## half-Heusler YNiSb, (001) in-plane biaxial strain of +1.6%, no out-of-plane cell relaxation
DFT (r2SCAN) results
mean distance to the closest neighbouring atom: 2.771 Å
shortest Ni–neighbor distance in the first coordination shell: 2.771 Å
longest Ni bond length in the first coordination shell: 2.771 Å

## tetragonal Co2MnPd (No. 129)
HISS results
density of states within about 0.2 eV of the Fermi energy: 0.234 states/eV per atom
spin polarisation near the Fermi level: -31.46 %
largest on-site spin moment: 3.645 μB

## cubic molybdenum(III) fluoride (No. 221)
DFT-PBEsol results
atomic volume: 17 Å3/atom
measured: volume = 14.81 Å³/atom (diffraction)

## rhombohedral Li2CaAg2P2 (No. 166), (10-10) in-plane biaxial strain of -2.4%, no out-of-plane cell relaxation
DFT (r2SCAN) results
remark: doubtful
strain energy Es: 9.979 meV atom⁻¹